According to GGA-PBE, InGa2ScN4 (P3m1, trigonal) (+1% uniaxial strain along [0001], other dimensions held) has a computed direct band gap of 1.136 eV.
According to GGA-PBEsol, Ta2WCrN2 (P4mm, tetragonal) has a volume of 11.5 Å³ per atom.
According to r²SCAN, LiZnH2 (P4/mmm, tetragonal) (on the lattice of AgZnH2) has a density of states N(E) averaged over approximately EF ± 0.2 eV of 0.194 states/eV per atom and a mean Fermi velocity ⟨vF⟩ of 9.376 10⁵ m/s.
At the LDA level, Fe2Pt2PdNi (Cm) (+1.2% uniaxial strain along [100]) shows a magnetic moment per atom of 1.19 μB/atom.
According to PET-OMat-S (machine-learned potential), CdZnS2 (P3m1, trigonal) has a lowest optical phonon frequency at Γ (imaginary shown as negative) of 55.56 cm^-1.
According to GGA-PBEsol, Sr2HfTiO6 (Amm2) has a me* of 2.25 m_e.
At the r²SCAN level, Cu2ClF (P4/mmm, tetragonal) (remark: doubtful) shows a volume of 13.9 Å³ per atom.
At the GGA-PBEsol level, HfMoN2 (P-6m2, hexagonal) (remark: without LO-TO splitting) shows a top zone-centre optical mode of 555 cm^-1.
Experiment gives SiC (51-layer polytype, R3m) a volume of 10.34 Å³/atom (diffraction). At the Tersoff (force field) level, 4H-SiC (started as P63mc (form 1)) shows a volume of 10.4 Å³ per atom.
As measured, WN2 (R-3m) has a volume of 13.18 Å³/atom (diffraction). At the GGA-PBEsol level, WN2 (P63/mmc) shows a volume of 9.4 Å³ per atom.
At the r²SCAN level, Hf5NbC6 (C2/m) (-1.2% biaxial strain in the (001) plane) shows a density of states N(E) averaged over approximately EF ± 0.4 eV of 0.164 states/eV per atom, an energy relative to the unstrained structure of 6.849 meV/atom and a ⟨σ∥⟩ (tension positive) of -7.503 GPa.
At the r²SCAN+rVV10 level, AlBN2 (Amm2, orthorhombic) (remark: doubtful: it includes the strain energy of another functional's geometry) shows a ΔHf of -0.92 eV atom⁻¹.
According to GGA-PBE, GeSc2Te4 (I-4m2, tetragonal) has a theoretical density of 5.462 g cm⁻³, a ⟨dNN⟩ of 2.911 Å, a cell parameter a of 5.909 Å, a lattice parameter c of 11.72 Å and an average of the 6 shortest interatomic distances from the Sc site of 2.938 Å.
According to HSE06, an ultrathin sheet of TiSn2S6 has a computed band-gap energy of 1.44 eV.
At the PET-OMAD-S+D3(BJ) (machine-learned potential) level, spinel TiS2 (+2.25% biaxial strain in the (001) plane) (remark: without LO-TO splitting) shows a top zone-centre optical mode of 380 cm^-1.
In the lab, NaNbO3 (R-3) shows a volume of 12.83 Å³/atom (diffraction). At the GGA-PBEsol level, ilmenite NaNbO3 shows a volume of 12.8 Å³ per atom.
According to GGA-PBEsol, spinel CdY2Se4 has a computed direct band gap of 0.492 eV.
At the GGA-PBEsol level, antiperovskite MgCo3C (Pm-3m) shows a magnetic moment per atom of 0.20 μB/atom.
According to rigid-ion Morse (force field), SnGeSi2O8 (Cmmm) has a volume of 9.5 Å³ per atom.
At the PBE0 level, CdHgZnS3 (P3m1, trigonal) (-1.2% biaxial strain in the (0001) plane) shows a computed direct band gap of 2.021 eV.
At the GGA-PBE level, a sheet of SbVC2 (-1.2% biaxial strain in its plane) shows a ⟨dNN⟩ of 1.999 Å, a height difference Δz between the highest and lowest atoms of 3.461 Å, a minimum first-shell coordination distance d_min of V of 1.923 Å and a first-shell V bond distance (max.) of 1.976 Å.
According to PBE+D3(BJ), W3TiS2Se6 (Pm, monoclinic) has a ΔHf of -0.72 eV atom⁻¹.
At the r²SCAN+D4 level, InGa3Te4 (P3m1) shows a ΔHf of -0.41 eV atom⁻¹.
At the LDA level, BaAl2SnO6 (P4/mmm) (remark: doubtful: it includes the strain energy of another functional's geometry) shows a ΔHf of -2.59 eV atom⁻¹.
At the rev-vdW-DF2 level, PbSnSbF (Amm2, orthorhombic) shows a volume of 26.6 Å³ per atom.
At the GGA-PBEsol level, Ni2CoSn (Fm-3m) shows a volume of 12.6 Å³ per atom.
According to GGA-PBE, GeSnO3 (Amm2, orthorhombic) has an orientationally averaged effective hole mass (harmonic average) of 1.775 m_e.
At the GGA-PBE level, Li2Au3Cl6 (C2/m, monoclinic) shows a cell parameter a of 7.943 Å, a unit-cell edge length b of 6.921 Å, a theoretical density of 4.969 g cm⁻³ and a conventional unit cell angle β of 98.70 degrees.
According to MACE-MPA-0 (machine-learned potential), BaCaYSbO6 (F-43m, cubic) has a volume of 15.0 Å³ per atom.
At the LDA level, B27 TiSi (+3% uniaxial strain along [010]) shows a density of states N(E) averaged over approximately EF ± 0.2 eV of 0.314 states/eV per atom.
At the GGA-PBE level, BaSr2TiMoO8 (R3m, rhombohedral) (remark: doubtful: it includes the strain energy of another functional's geometry) shows a ΔHf of -2.75 eV atom⁻¹.
Measurements on unstrained InGaO3 (β-Ga2O3 type, C2/m) find a band gap of 3.3 eV (approximate). At the HSE06@PBE level, hexagonal InGaO3 (+1% biaxial strain in the (0001) plane) shows a computed band-gap energy of 3.03 eV.